Within r2SCAN, the (111) surface of CaPbO3 (Pnma) is found to have an E_surf of 1.1 J/m^2. Within r2SCAN+rVV10, the Ag2CdGeTe3Se(10-1) surface (P1, no. 1) (remark: perhaps lowered by a distortion) is found to have an E_surf of 0.4 J/m^2. Experimentally, Cs2MoO4 (Pnma) has a volume of 23.15 Å³/atom (diffraction). orthorhombic Cs2MoO4 was studied in r2SCAN, where its atomic volume equals 23 A^3/atom. CsHf2Sb3O12 (R-3c, no. 167) was studied in PBE0, where its calculated band-gap energy equals 5.7 eV. Hf2In5 (P4/mbm, no. 127) was studied in r2SCAN, where its density equals 9.50 g/cm3, its energy above the lowest-energy combination of other phases equals -53 meV atom⁻¹, its cohesive energy per atom equals 3.78 eV/atom and its DOS(EF) equals 0.46 per eV per atom. Within HSE06, Ag16InGa7B8Se32 (I-4) is found to have a calculated band-gap energy of 1.9 eV. Tl2ZnGeTe4 (I-42m) was studied in r2SCAN with spin-orbit coupling, where its signed inversion gap at the r2SCAN level (positive if normal, negative if inverted) equals 1.05 eV. the Mg2Pd5Te(110) surface (Pbam, no. 55) was studied in r2SCAN, where its workfunction equals 4.4 eV. Y3GaTe2 (C2/m, no. 12) was studied in r2SCAN, where its formation energy equals -1.3 eV/atom. Within r2SCAN, the Ti3Mo3B4(120) surface (Amm2, no. 38) is found to have an E_surf of 3.3 J/m^2. Within r2SCAN, GdBi (Fm-3m, no. 225) is found to have a bulk modulus of 56 GPa. In experiments on SiC (phase not stated), the formation enthalpy is -65.3 kJ/mol (298 K). Within HSEsol, 2H-SiC (P63mc, no. 186) is found to have a formation energy of -0.3 eV/atom. SrPb7Al16Te32 (I422, no. 97) was studied in HSEsol, where its atomic volume equals 31 A^3/atom. Ba3Bi4 (Fdd2, no. 43) was studied in r2SCAN+rVV10, where its density equals 7.13 g/cm3, its energy above the lowest-energy combination of other phases equals 21 meV atom⁻¹ and its cohesive energy per atom equals 3.38 eV/atom. Au3Tl3P2 (R-3m, no. 166) was studied in r2SCAN+rVV10, where its density equals 10.67 g/cm3, its energy above the lowest-energy combination of other phases equals 100 meV atom⁻¹, its cohesive energy per atom equals 3.22 eV/atom and its DOS(EF) equals 0.08 per eV per atom. Within r2SCAN+rVV10, LaNiZn (P-62m) is found to have an atomic volume of 19 A^3/atom. Within r2SCAN, Zr4Rh2N (Fd-3m) is found to have a surface energy of the most stable facet and termination in the N-rich limit of 1.77 J/m^2 and a work function of the most stable termination of the lowest-energy surface in the N-rich limit of 2.96 eV. Within r2SCAN+rVV10, Bi2Sn2Te5 (P-3m1, no. 164) is found to have a crystal elongation from the Wulff construction of 1, a flatness of the Wulff polyhedron of 2.49, a fractional area of the dominant set of symmetry-equivalent faces on the Wulff polyhedron of 54 %, a Wulff-shape surface energy Σγ_hkl A_hkl/ΣA_hkl of 0.28 J/m^2, a formation energy ΔEf for a 5 nm crystallite of -0.190 eV/atom and a sphericity of the equilibrium crystal shape of 0.796. Hf3Sn (P42/n) was studied in r2SCAN+rVV10, where its atomic volume equals 22 A^3/atom. Within r2SCAN, the (11-20) surface of Zr5Pb3 (P63/mcm) is found to have an E_surf of 1.4 J/m^2. Within r2SCAN+rVV10, the LaLuSe3(001) surface (Cmcm, no. 63) is found to have an E_surf of 0.9 J/m^2. Within r2SCAN, N_i in Y3AlN (Pm-3m, no. 221) is found to have a binding energy of a single interstitial N atom of 1.79 eV, an effective volume of one added nitrogen atom of 3.2 Å3 and a difference in total cell magnetic moment (with minus without one interstitial N atom) of 0.00 μ_B. the AgIn2(111) surface (Fm-3m, no. 225) was studied in r2SCAN, where its workfunction equals 4.1 eV. Within r2SCAN, the B2 TiFe(110) surface (no spin) is found to have a workfunction of 4.5 eV. Al2IrO6 (P42/mnm, no. 136) was studied in r2SCAN+rVV10, where its bulk modulus equals 249 GPa. Within r2SCAN+U, the MgMnTi2O6(11-20) surface (R3, no. 146) (on: cation) is found to have an adsorption energy for CO bound to a cationic metal or metalloid centre of -0.57 eV. the L10 AgSbTe2(201) surface was studied in RPBE, where its E_surf equals 0.1 J/m^2. PdAl31O48 (R3, no. 146) was studied in r2SCAN (remark: the magnetic order is undecided), where its maximum local moment m_max equals 0.56 μ_B, its saturation magnetic polarisation Js equals 0.02 T and its ferromagnetic stabilization energy relative to the lowest competing magnetic order equals 0.0 meV per magnetic atom. Within HSE06, AgZn2O(BO3) (P21/c, no. 14) is found to have a calculated smallest direct gap of 2.60 eV, a calculated band gap in the presence of spin-orbit coupling of 2.14 eV, a density of 4.84 g/cm3 and an energy above the lowest-energy combination of other phases of 50 meV atom⁻¹. Within r2SCANh, Va_O (q = 0) in ZnNiSi2O6 (C2/c, no. 15) (O-rich) is found to have an energy of formation of 5.5 eV. Ta4ZnB (P4/mcc, no. 124) was studied in PBEsol, where its atomic volume equals 15 A^3/atom. Within r2SCAN, Sc5Pt2Bi (I4/mcm) is found to have a density of 7.90 g/cm3, an energy above the lowest-energy combination of other phases of 38 meV atom⁻¹, a cohesive energy per atom of 5.18 eV/atom and a DOS(EF) of 0.92 per eV per atom.